Computed values

When In3CuP2Te2 (P-4m2, No. 115) is calculated with r2SCAN meta-GGA, the formation energy is -0.36 eV/atom.
We ran DFT (PBE) on CuBeS2 (copper beryllium sulfide) (I-42d, No. 122) and found that its formation energy is -0.56 eV/atom.
When Sc3Pt5 intermetallic (P4/mmm, No. 123) is calculated with DFT (PBE), the formation energy is -1.06 eV/atom.
We ran r2SCAN meta-GGA on lanthanum yttriate (Cm, No. 8) and found that its formation energy is -3.75 eV/atom.
When ordered Rb0.5Li0.5OsO3 (P-31m, No. 162) is calculated with r2SCAN meta-GGA, the formation energy is -1.44 eV/atom.
We ran r2SCAN meta-GGA on RbCuThS3 (Pnma) and found that its formation energy is -1.64 eV/atom.
We ran r2SCAN+U+rVV10 on CsTiCl4 (cesium titanium chloride) (P4/mbm, No. 127) and found that its formation energy is -2.04 eV/atom.
When SrPt2Si2 (strontium platinum silicide) (P4/nmm, No. 129) (no spin) is calculated with r2SCAN meta-GGA, the formation energy is -0.97 eV/atom.
We ran r2SCAN meta-GGA on Ti2V2AlC3 (titanium vanadium aluminum carbide) (P3m1, No. 156) and found that its formation energy is -0.78 eV/atom.
When vacancy-ordered double perovskite cesium hexaiodohafnate is calculated with DFT (PBE), the formation energy is -1.27 eV/atom.
When Fe5O8 (iron oxide) (C2/m, No. 12) is calculated with r2SCAN meta-GGA, the formation energy is -1.55 eV/atom.
When OsP4 (P41212) (no spin) is calculated with r2SCAN meta-GGA, the formation energy is -0.45 eV/atom.
We ran r2SCAN meta-GGA on RbVF6 (rubidium vanadium fluoride) (Fm-3m, No. 225) and found that its formation energy is -3.06 eV/atom.
When CaPdSn intermetallic (P-62m, No. 189) is calculated with DFT (PBE), the formation energy is -0.77 eV/atom.
We ran DFT (PBE) on BaCl (Fm-3m) and found that its formation energy is -1.81 eV/atom.
When MgZr5 intermetallic (R3m, No. 160) is calculated with r2SCAN meta-GGA, the formation energy is 0.05 eV/atom.
We ran DFT (PBE) on TaIrBe intermetallic (Pnma, No. 62) and found that its formation energy is -0.57 eV/atom.
When Te7SCl2 (P1, No. 1) is calculated with r2SCAN+D4, the formation energy is -0.14 eV/atom.
Experiment gives LiF (Fm-3m) a formation enthalpy of -3.197 eV/atom (single crystal, 298.15 K). When lithium fluoride (Cmc21, No. 36) is calculated with HSE06 hybrid DFT, the formation energy is -3.00 eV/atom.
We ran r2SCAN meta-GGA on Ca2PtTl intermetallic (Fm-3m, No. 225) and found that its formation energy is -0.63 eV/atom.
We ran r2SCAN+U on La2NiFeO6 (lanthanum nickel iron oxide) (Pmma, No. 51) and found that its formation energy is -2.65 eV/atom.
When TaW4B3 (tantalum tungsten boride) (I4/mcm, No. 140) (no spin) is calculated with r2SCAN meta-GGA, the formation energy is -0.33 eV/atom.
Experiment gives K2MoO4 (C2/m) a formation enthalpy of -1498 kJ/mol (298.15 K). We ran r2SCAN meta-GGA on potassium orthomolybdate (I-42d, No. 122) and found that its formation energy is -2.24 eV/atom.
When Cs4CaCdSe4 (cesium calcium cadmium selenide) (I-4, No. 82) is calculated with r2SCAN+rVV10, the formation energy is -1.38 eV/atom.